wurtzite GaAs (space group P63mc) was studied in DFT (LDA), where its volume per atom equals 22.1 Å³ per atom. Measurements on GaAs (F-43m) find a volume of 22.59 Å³/atom (diffraction). Within TASK, ordered Ga1.5Al0.5O3 (space group Cm) (-1.5% biaxial strain in the (010) plane) is found to have an electron effective mass m* of 0.34 m_e. ZrHf2S6 (space group C2/m) was studied in HSE06@PBE, where its computed Eg equals 1.67 eV. Within DFT-PBE, NiCeSi2 (space group Cmcm) (-3% biaxial strain in the (001) plane, other dimensions held) is found to have an average nearest-neighbor distance of 2.448 Å, a shortest bond length from Si to its first coordination sphere of 2.240 Å and a maximum first-shell Si–neighbour separation r_max of 2.373 Å.